Calculated properties

TlBiCl4 [C2/c] / PBE / net magnetic moment 0.00 μB/atom
iridarsenite (IrAs2) [P21/c] / PBE / net magnetic moment 0.00 μB/atom
KCaPdSb [No. 62] / r²SCAN / density 4.50 g/cm³ / energy above competing phases 88 meV/atom / cohesive energy 3.15 eV/atom
CoBeB [P-62m], no spin / r²SCAN / volume 7.4 Å³/atom
Rb$_{2}$VCl$_{6}$ [No. 139] / PBE / density 2.72 g/cm³ / energy above competing phases -48 meV/atom / cohesive energy 3.33 eV/atom / states at Fermi level 0.57 per eV per atom
ZrOs [No. 221] / PBE / volume 17.7 Å³/atom; vs measured: volume 17.37 Å³/atom (diffraction)
Eu$_{2}$PF$_{2}$ [No. 164] / PBE / formation energy -2.74 eV/atom
LiAg2VO4 [I-4] / r²SCAN / net magnetic moment 0.00 μB/atom
LiGeIrO$_{4}$ [No. 74] / r²SCAN / volume 10.1 Å³/atom
Cs$_{2}$FeCrS$_{4}$ [No. 44] / r²SCAN / theoretical band gap 0.79 eV
CsKSnI6 [R3] / r2SCAN+rVV10 / formation energy -1.02 eV/atom
ZnPt$_{3}$O$_{6}$ [No. 65] / r2SCAN+rVV10 / formation energy -0.89 eV/atom
ReF$_{6}$ [No. 166] / r2SCAN+rVV10 / net magnetic moment 0.00 μB/atom
Th$_{2}$Pt$_{2}$In [No. 65] / r²SCAN / net magnetic moment 0.00 μB/atom
MnMo$_{2}$Cl$_{12}$ [No. 148] / r2SCAN+U+rVV10 / largest atomic moment 4.46 μB / magnetisation 0.00 T / lead of parallel spins over the best other order -2.6 meV per magnetic atom
ZnNi(CN)$_{2}$ [No. 160] / r²SCAN / theoretical band gap 0.00 eV